Computed values

B2 CoAl / PET-OMAD-S (machine-learned potential) / longitudinal sound speed in the polycrystalline material: 7.242 km/s / transverse wave speed cT in a polycrystalline solid: 4.250 km/s / Debye temperature derived from elastic moduli: 626.2 K; vs experimental value: Debye temperature = 630 K (calorimetric, adiabatic low-temperature calorimetry)
NaCsGeH6 (space group F-43m) / PET-MAD-S 1.6 (machine-learned potential) / longitudinal sound speed in the polycrystalline material: 3.095 km/s / transverse wave speed cT in a polycrystalline solid: 1.238 km/s / Debye temperature derived from elastic moduli: 165.2 K
CaF2-type NiSi2 / MACE-MPA-0 (machine-learned potential) / longitudinal sound speed in the polycrystalline material: 6.983 km/s / transverse wave speed cT in a polycrystalline solid: 3.250 km/s / Debye temperature derived from elastic moduli: 458.0 K
MnS (space group P63/mmc) / PBEsol / longitudinal sound speed in the polycrystalline material: 5.056 km/s / transverse wave speed cT in a polycrystalline solid: 3.552 km/s / Debye temperature derived from elastic moduli: 483.2 K; vs experimental value: MnS (NaCl type, Fm-3m): Debye temperature = 420 K (from elastic constants)
cubic CaZrO3 / MACE-MPA-0+D3(BJ) (machine-learned potential) / longitudinal sound speed in the polycrystalline material: 8.117 km/s / transverse wave speed cT in a polycrystalline solid: 4.406 km/s / Debye temperature derived from elastic moduli: 604.6 K
LaSrAlTiO6 (space group F-43m) / SevenNet-0 (machine-learned potential) / longitudinal sound speed in the polycrystalline material: 7.388 km/s / transverse wave speed cT in a polycrystalline solid: 4.172 km/s / Debye temperature derived from elastic moduli: 609.5 K
TiSiO4 (space group F-43m) / MACE-MPA-0+D3(BJ) (machine-learned potential) / longitudinal sound speed in the polycrystalline material: 8.686 km/s / transverse wave speed cT in a polycrystalline solid: 3.728 km/s / Debye temperature derived from elastic moduli: 456.7 K
LiBaTiH6 (space group F-43m) / PET-OMat-S (machine-learned potential) / longitudinal sound speed in the polycrystalline material: 4.473 km/s / transverse wave speed cT in a polycrystalline solid: 2.495 km/s / Debye temperature derived from elastic moduli: 343.4 K
CsCl-type LuHg (space group Pm-3m) / MACE-MPA-0 (machine-learned potential) / longitudinal sound speed in the polycrystalline material: 2.936 km/s / transverse wave speed cT in a polycrystalline solid: 1.525 km/s / Debye temperature derived from elastic moduli: 175.5 K
zinc-blende HgTe, with the lattice vectors of CdTe / PET-OMAD-S (machine-learned potential) / longitudinal sound speed in the polycrystalline material: 2.567 km/s / transverse wave speed cT in a polycrystalline solid: 1.065 km/s / Debye temperature derived from elastic moduli: 110.4 K; vs experimental value: unstrained HgTe (F-43m): longitudinal speed of sound = 2.76 km/s (298 K), Debye temperature = 141 K (from elastic constants, from ultrasonic elastic constants)
open-framework Si (Si24) (space group Cmcm) / SCC-DFTB (tight binding) / longitudinal sound speed in the polycrystalline material: 8.444 km/s / transverse wave speed cT in a polycrystalline solid: 4.835 km/s / Debye temperature derived from elastic moduli: 570.8 K; vs experimental value: Si (Fd-3m): longitudinal speed of sound = 8429 m/s, Debye temperature = 640 K (bulk value); Si (cubic, Fd-3m): transverse speed of sound = 5.3 km/s
2H-SiC (space group P6_3mc) / PBE / longitudinal sound speed in the polycrystalline material: 12.05 km/s / transverse wave speed cT in a polycrystalline solid: 7.615 km/s / Debye temperature derived from elastic moduli: 1137 K; vs experimental value: SiC (3C, F-43m): Debye temperature = 1200 K; SiC (phase not stated): longitudinal speed of sound = 11400 m/s (ceramic, sintered, high density plate, ultrasound), transverse speed of sound = 7.54 km/s (ceramic, armour-grade tile, density 3.152 g/cm3, ultrasonic)